Simulation summary

Within PET-MAD-S 1.6 (machine-learned potential), PtPdZn4 [C2/m] is found to have a lowest optical phonon frequency at Γ (imaginary shown as negative) of 77.67 cm⁻¹.
The (110) surface of YScZnIn [F-43m] (7.5 Å film) was studied in r2SCAN+rVV10, where its electronic density of states near the Fermi level (within about 0.2 eV) equals 0.940 states/eV per atom.
Within PBEsol+DMFT, BaCoSi [P4/nmm] is found to have a largest persistent d-electron local moment in the paramagnet of 0.096 μ_B and an instantaneous d-shell moment (maximum over sites) of 1.350 μ_B.
Within r2SCAN+SOC, a gallium-on-gold substitution (site 1 of 4) in Au₉Mg₂Zn [P4/mmm, #123] (1-in-18 replacement) (remark: doubtful) is found to have a substitution energy E_sub of 0.09 eV.
Experiment gives Mg0.25Zn0.75O (alloy, P63mc) a band gap of 3.83 eV (film, optical absorption). ordered Mg₀.₂₅Zn₀.₇₅O [Cc, #9] was studied in DFT (PBEsol), where its calculated maximum bandgap in the neighbourhood of the Fermi energy equals 1.279 eV and its calculated ε(lowest unoccupied) − ε(highest occupied) equals 1.279 eV.
A (001)-oriented slab of Al₅Ni₂ (~10 Å thick) was studied in r2SCAN meta-GGA, where its electronic density of states near the Fermi level (within about 0.2 eV) equals 0.355 states/eV per atom.
Within DFT (PBEsol), Cr substituting for Ir in IrN2 [P21/c] (1 in 16) is found to have a substitution energy E_sub of -1.00 eV.
The (010) surface of GaAlB2P4 [Cm] (5.2 Å film) was studied in r2SCAN meta-GGA, where its valence band maximum below the vacuum level equals 5.57 eV.